Calculated properties

| Compound | Symmetry | Case | experiment | Theory | Remark | Result |
|---|---|---|---|---|---|---|
| Sc3Au2Zn3 | P-62m | - | - | rev-vdW-DF2 | - | electronic DOS in a window of about ±0.2 eV centered on the Fermi energy 0.792 states/eV per atom |
| CaRuNiSi2 | I-4m2 | - | - | GGA-PBEsol | - | electronic DOS in a window of about ±0.2 eV centered on the Fermi energy 0.373 states/eV per atom; isotropic shear modulus μ (Hill approximation) 79.56 GPa; VRH Young's modulus 197.6 GPa; elastic modulus C11 227.5 GPa; elastic modulus C12 97.08 GPa; elastic modulus C13 77.31 GPa |
| ZrPtNiCu | Pmmm | - | - | GGA-PBEsol | - | electronic DOS in a window of about ±0.2 eV centered on the Fermi energy 0.869 states/eV per atom; mean Fermi speed 2.789 10⁵ m/s; isotropic shear modulus μ (Hill approximation) 49.23 GPa; VRH Young's modulus 135.9 GPa; direction-averaged Drude plasma frequency 4.244 eV; bulk resistivity × MFP, directional mean 10.44 10⁻¹⁶ Ω m² |
| In2Au3Sb5 | R3m | - | - | r²SCAN | - | electronic DOS in a window of about ±0.2 eV centered on the Fermi energy 0.569 states/eV per atom |
| tetracobalt nitride | Pm-3m | (001)-plane biaxial strain: +2.4%, cell clamped out of plane | Co4N (Pm-3m): ordered moment 1.48 μB (film, for Co, 300 K, XMCD) | DFT-LDA | - | electronic DOS in a window of about ±0.2 eV centered on the Fermi energy 1.467 states/eV per atom; spin polarization around the Fermi energy -77.86 %; maximum site-projected spin moment 1.870 Bohr magnetons |
| rock-salt TiN | Fm-3m | +2% biaxial strain in the (111) plane | - | GGA-PBEsol | - | electronic DOS in a window of about ±0.2 eV centered on the Fermi energy 0.420 states/eV per atom; mean Fermi speed 6.981 10⁵ m/s; total energy per atom referenced to zero strain 12.79 meV atom⁻¹; mean in-plane stress σ_∥ (positive = tensile) 11.04 GPa |
| CaAg2In | Fm-3m | P = 4.5 GPa | - | r2SCAN-L | - | electronic DOS in a window of about ±0.2 eV centered on the Fermi energy 0.428 states/eV per atom; mean Fermi speed 7.981 10⁵ m/s |
| Ge3C | R-3m | (0001)-plane biaxial strain: +2.4%, cell clamped out of plane | - | DFT-LDA | - | electronic DOS in a window of about ±0.2 eV centered on the Fermi energy 0.062 states/eV per atom; total energy per atom referenced to zero strain 12.96 meV atom⁻¹; mean in-plane stress σ_∥ (positive = tensile) 5.193 GPa |
| TaVMoRh | F-43m | - | - | PBEsol+SOC | - | electronic DOS in a window of about ±0.2 eV centered on the Fermi energy 1.203 states/eV per atom |
| Rh3AsP | I212121 | +0.8% equibiaxial strain in (100) | - | GGA-PBEsol | - | electronic DOS in a window of about ±0.2 eV centered on the Fermi energy 0.503 states/eV per atom; total energy per atom referenced to zero strain 1.900 meV atom⁻¹; mean in-plane stress σ_∥ (positive = tensile) 2.667 GPa |
| TaPd2Cu | I4/mmm | - | - | vdW-DF3-opt2 | - | electronic DOS in a window of about ±0.2 eV centered on the Fermi energy 0.528 states/eV per atom; mean Fermi speed 2.756 10⁵ m/s |
| CaLaInSn | F-43m | - | - | GGA-PBEsol | - | electronic DOS in a window of about ±0.2 eV centered on the Fermi energy 0.616 states/eV per atom; mean Fermi speed 5.913 10⁵ m/s; isotropic shear modulus μ (Hill approximation) 19.35 GPa; VRH Young's modulus 51.10 GPa; elastic modulus C11 56.23 GPa; elastic modulus C12 43.04 GPa |
| MoTa3Nb2C3 | P3m1 | - | - | GGA-PBEsol | doubtful | electronic DOS in a window of about ±0.2 eV centered on the Fermi energy 0.353 states/eV per atom |
| SnGeSc2S5 | R3m | - | - | vdW-DF3-opt1 | - | electronic DOS in a window of about ±0.2 eV centered on the Fermi energy 0.203 states/eV per atom |
| Au2Ni2AsP | P4mm | - | - | MS-PBEl | - | electronic DOS in a window of about ±0.2 eV centered on the Fermi energy 0.588 states/eV per atom |
| MnP-type nickel monosilicide | Pnma | - | - | rev-vdW-DF2 | - | electronic DOS in a window of about ±0.2 eV centered on the Fermi energy 0.281 states/eV per atom |
| TaTiCN | Pmm2 | - | - | HSE | - | electronic DOS in a window of about ±0.2 eV centered on the Fermi energy 0.456 states/eV per atom; mean Fermi speed 3.546 10⁵ m/s |
| hexagonal MnCoGe | P63/mmc | - | ordered moment 2.4 μB (hexagonal Ni2In-type, for Mn, NMR) | WC | - | electronic DOS in a window of about ±0.2 eV centered on the Fermi energy 0.831 states/eV per atom; spin polarization around the Fermi energy -28.31 %; maximum site-projected spin moment 2.879 Bohr magnetons |
| PbSnAs2 | I-42d | - | - | GGA-PBEsol | - | electronic DOS in a window of about ±0.2 eV centered on the Fermi energy 0.185 states/eV per atom |
| MgScPt | I4mm | - | - | r2SCAN+rVV10 | - | electronic DOS in a window of about ±0.2 eV centered on the Fermi energy 0.297 states/eV per atom; mean Fermi speed 5.704 10⁵ m/s; direction-averaged Drude plasma frequency 3.886 eV; ħω_p,ab 4.417 eV; Drude plasma frequency for light polarized along c 2.506 eV; bulk resistivity × MFP, directional mean 20.27 10⁻¹⁶ Ω m² |
| VPdNi2Ge2 | P4mm | P = 10 GPa | - | HISS | - | electronic DOS in a window of about ±0.2 eV centered on the Fermi energy 0.392 states/eV per atom |
| Zr2WN3 | Immm | - | - | GGA-PBEsol | - | electronic DOS in a window of about ±0.2 eV centered on the Fermi energy 0.395 states/eV per atom; isotropic shear modulus μ (Hill approximation) 98.74 GPa; VRH Young's modulus 267.1 GPa; Hill-averaged Poisson ratio 0.352; polycrystalline longitudinal sound velocity 6.523 km s⁻¹; polycrystalline transverse sound velocity 3.113 km s⁻¹ |
| Ag2Cu3Al2 | C2/m | uniaxial strain ε = -1% along [001] | - | HSE | - | electronic DOS in a window of about ±0.2 eV centered on the Fermi energy 0.230 states/eV per atom; total energy per atom referenced to zero strain 0.406 meV atom⁻¹; uniaxial stress σ (positive in tension) -0.919 GPa |
| Cu7Si | Fm-3m | uniaxial strain ε = -1% along [110] | - | r²SCAN | - | electronic DOS in a window of about ±0.2 eV centered on the Fermi energy 0.254 states/eV per atom; total energy per atom referenced to zero strain 0.673 meV atom⁻¹; uniaxial stress σ (positive in tension) -1.904 GPa |
| W6SiAs | Pm-3 | - | - | HSEsol | - | electronic DOS in a window of about ±0.2 eV centered on the Fermi energy 0.390 states/eV per atom |
| PdCu4 | I4/m | uniaxial strain ε = +0.75% along [001] | - | r²SCAN | - | electronic DOS in a window of about ±0.2 eV centered on the Fermi energy 0.305 states/eV per atom; total energy per atom referenced to zero strain 0.170 meV atom⁻¹; uniaxial stress σ (positive in tension) 0.588 GPa |
| HgTaPd | P4/nmm | - | - | DFT-LDA | - | electronic DOS in a window of about ±0.2 eV centered on the Fermi energy 0.433 states/eV per atom |
| V3Ta5 | P4/mmm | - | - | OFR2 | - | electronic DOS in a window of about ±0.2 eV centered on the Fermi energy 1.601 states/eV per atom |
| HfPtSe3Te | P3m1 | +1.5% equibiaxial strain in (0001) | - | LDA+SOC | - | electronic DOS in a window of about ±0.2 eV centered on the Fermi energy 0.230 states/eV per atom |
| ZrPd2Au | I4/mmm | - | - | WC | - | electronic DOS in a window of about ±0.2 eV centered on the Fermi energy 0.335 states/eV per atom; mean Fermi speed 5.792 10⁵ m/s |
| HfMoN2 | Pnnm | - | - | GGA-PBEsol | - | electronic DOS in a window of about ±0.2 eV centered on the Fermi energy 0.416 states/eV per atom; isotropic shear modulus μ (Hill approximation) 190.3 GPa; VRH Young's modulus 474.2 GPa; Hill-averaged Poisson ratio 0.246; polycrystalline longitudinal sound velocity 6.946 km s⁻¹; polycrystalline transverse sound velocity 4.033 km s⁻¹ |
| Nb5Ni | Cmmm | P = 20 GPa | - | HSE | - | electronic DOS in a window of about ±0.2 eV centered on the Fermi energy 0.659 states/eV per atom |